Task: estimate the TM result for InAlPAs (Cc).
Answer: formation energy -0.32 eV/atom

Q: What does DFT (LDA) give for Al4PAs2Sb (R3m)?
A: The directional harmonic mean hole mass ⟨1/mh*⟩⁻¹ is 0.265 mₑ.

Q: What does r2SCAN+D3(BJ) give for ZnAl2O4 spinel (Fd-3m) (-2.25% uniaxial strain along [111], other dimensions held)?
A: The total (electronic + ionic) dielectric constant is 8.1.
As measured, unstrained ZnAl2O4 (Fd-3m) has a static permittivity of 8.5 (microwave dielectric measurement).

Task: estimate the DFT (r2SCAN) result for Hf2In2N (R-3m) (at 4 GPa).
Answer: theoretical band gap 0.00 eV

Task: estimate the PET-OMat-S (machine-learned potential) result for Heusler NbNi2Ga (Fm-3m).
Answer: V/N 13.4 A^3/atom

Q: What does HISS give for the iron zinc silicide Fe6ZnSi (P4/mmm)?
A: The theoretical band gap is 0.00 eV.

Q: What does MS2 give for Ti2MoAu intermetallic (Fm-3m)?
A: The formation energy is -0.32 eV/atom.

Task: estimate the PBEsol+DMFT result for LiCaRuGa3 intermetallic (R3m) (-0.75% equibiaxial strain in (0001)).
Answer: theoretical band gap 0.00 eV

Task: estimate the r2SCAN+D3(BJ) result for InSb3STe2Se3 (Cm).
Answer: formation energy -0.33 eV/atom

Q: What does DFT-PBEsol give for AgPbTeF (P4/nmm)?
A: The conduction-band effective mass is 0.26 mₑ.

Q: What does hybrid DFT (HSE06) give for Ba2Ir2RhAuB4 (C222)?
A: The near-Fermi-level density of states (DOS, window half-width ≈ 0.2 eV) is 0.270 states/eV per atom.

Q: What does DFT-PBEsol give for Ag2HgSnS2Se2 (Fmm2)?
A: The formation energy is -0.22 eV/atom.